Simulation summary

GFN1-xTB (tight binding) gives r-boron nitride (#160) ((0001) biaxial strain, ε∥ = +2%, ε⊥ = 0) (remark: without LO-TO splitting) a highest optical phonon frequency at Γ of 1140 cm⁻¹. In the lab, unstrained BN (rhombohedral, ABC stacking, R3m) shows a highest zone-centre phonon of 1366 cm⁻¹ (powder, Raman spectroscopy).
r²SCAN+D3(BJ) gives HfW2O8 (P-3m1) (remark: without LO-TO splitting) a highest optical phonon frequency at Γ of 1060 cm⁻¹.
SevenNet-l3i5 (machine-learned potential) gives Nb4B2SnSb (P-6m2) (remark: without LO-TO splitting) a highest optical phonon frequency at Γ of 517 cm⁻¹.
rVV10 gives Ti3S2Se4 (P-3m1) (on the lattice of Ge3S2Se4) (remark: without LO-TO splitting) a highest optical phonon frequency at Γ of 318 cm⁻¹.
PBEsol gives CdY2ScN (P4/mmm) (remark: without LO-TO splitting) a highest optical phonon frequency at Γ of 410 cm⁻¹.
HSE06 gives NaHf2N3 (P-3m1) (+1% biaxial strain in the (0001) plane, other dimensions held) (remark: without LO-TO splitting) a highest optical phonon frequency at Γ of 645 cm⁻¹.
r2SCAN predicts that Li5NBr2 (Immm) (at 4 GPa) (remark: without LO-TO splitting) has a highest optical phonon frequency at Γ of 734 cm⁻¹.
PET-MAD-S 1.6 (machine-learned potential) gives SrCaF2 (R-3m) (remark: without LO-TO splitting) a highest optical phonon frequency at Γ of 313 cm⁻¹.
PET-MAD-S 1.6 (machine-learned potential) predicts that Ti2Rh (#139) (under uniaxial strain of -3% in the [001] direction) (remark: without LO-TO splitting) has a highest optical phonon frequency at Γ of 343 cm⁻¹.
r2SCAN gives CrRh4 (#87) (under uniaxial strain of -1% in the [100] direction) (remark: without LO-TO splitting) a highest optical phonon frequency at Γ of 225 cm⁻¹.
r2SCAN predicts that ZrTiPt2Si2 (#115) (-2.4% equibiaxial strain in (100)) (remark: without LO-TO splitting) has a highest optical phonon frequency at Γ of 382 cm⁻¹.
PET-MAD-S 1.6 (machine-learned potential) gives Na2InI3 (#71) (remark: without LO-TO splitting) a highest optical phonon frequency at Γ of 140 cm⁻¹.